Calculated properties

1. HgBeS2 (I-42d): r2SCAN bulk modulus 76 GPa
2. Ba8Zr3Sb4O24 (Cmmm): r2SCAN volume 15 Å³/atom
3. Cu17GaP9 (I-4m2): r2SCAN density 6.42 g/cm³, energy above competing phases 30 meV/atom, cohesive energy 3.80 eV/atom, states at Fermi level 0.37 per eV per atom
4. CrPt4Ga2 (P-1): r2SCAN volume 15 Å³/atom
5. Cs2HfS4 (Cmcm): r2SCAN+rVV10 volume 30 Å³/atom
6. Y2AlGe (P2_1/m): r2SCAN density 4.82 g/cm³, energy above competing phases 32 meV/atom, cohesive energy 4.72 eV/atom, states at Fermi level 0.53 per eV per atom
7. Cu2Al2W3MoO16 (P1): HSE06 calculated least direct gap 1.89 eV, calculated band gap with spin-orbit coupling 1.81 eV, density 7.05 g/cm³, energy above competing phases 69 meV/atom
8. Ta4NbC5 (P6_3/mmc): r2SCAN bulk modulus 333 GPa
9. Ta3NbNi2 (Fmm2), (133) surface, no spin: r2SCAN surface energy 3.0 J/m2
10. Mg3ZnO4 (I4/mmm): a hybrid's calculation of manganese's light (HSE06 ΔSCF on r2SCAN+U's structure, scaled to measurement) energy of Mn²⁺'s emission 1.65 eV
11. LiAlO2 (Fd-3m): r2SCAN shear modulus 132 GPa, Young's modulus 314 GPa
12. TiTa3S6 (P6_322): r2SCAN+rVV10 density 7.31 g/cm³, energy above competing phases 73 meV/atom, cohesive energy 6.20 eV/atom, states at Fermi level 0.15 per eV per atom
13. Ta6FeIr (Pm-3), (111) surface plane: r2SCAN (remark: on (111), next to Ta) barrier to splitting gaseous CH4 in r2SCAN 0.28 eV, energy of CH4's fragments side by side in r2SCAN -1.08 eV
14. C40 TaSi2 (P6422), (0001) surface: r2SCAN (remark: on (0001), next to Ta) barrier to splitting adsorbed H2 in r2SCAN 0.14 eV, transition-state energy for splitting H2 in r2SCAN -0.46 eV
15. scheelite-type PbWO4: r2SCAN volume 15 Å³/atom [observed: volume 14.87 Å³/atom (1 K, diffraction)]
16. InGa7O12 (P-1), (110) surface: the study of adsorption in HSE06+D4 (starting from r2SCAN's structures) adsorption energy of OH by HSE06+D4 2.32 eV
17. Ba3HfO5 (I-42m): r2SCAN formation energy -3.2 eV/atom
18. YZrRh2 (Amm2), (111) surface: r2SCAN surface energy 1.4 J/m2
19. TaMo5N9 (Cm), (11-3) surface plane: r2SCAN surface energy 2.2 J/m2
20. YSc(BO3)2 (R-3): HSE06 calculated band gap 6.6 eV
21. Li3Bi (Pm-3m): HSE06 magnetic moment 0.0 μB/atom
22. ZnTiN2 (Pm), (110) surface plane: r2SCAN+rVV10 (remark: may be polar) surface energy 1.9 J/m2
23. Cs8Zr3Ti11GeTaAsO35 (P1): r2SCAN density 4.25 g/cm³, energy above competing phases 41 meV/atom, cohesive energy 6.12 eV/atom
24. Cu2SiSe3 (Cc): r2SCAN formation energy -0.3 eV/atom